Computed values

hybrid DFT (HSE06) gives O substituting for N in YZr4N4 (I4/m) (1 in 16) a density of states within about 0.4 eV of the Fermi level of 0.288 states/eV per atom.
Measurements on Ag2GeS3 (Cmc21) find a band gap of 2.04 eV (powder, UV-vis diffuse reflectance). BEEF-vdW gives Ag2GeS3 (Imm2) a theoretical band gap of 0.00 eV.
hybrid DFT (HSE06) gives SrPO3F (P21/c) a volume of 13.9 Å³ per atom.
DFT (PBEsol) gives the point defect Se_I (next to 2 In, 3 Rb and 1 Tl) in Rb₂TlInI₄ (No. 10) (1 in 16) a substitution energy of 1.62 eV.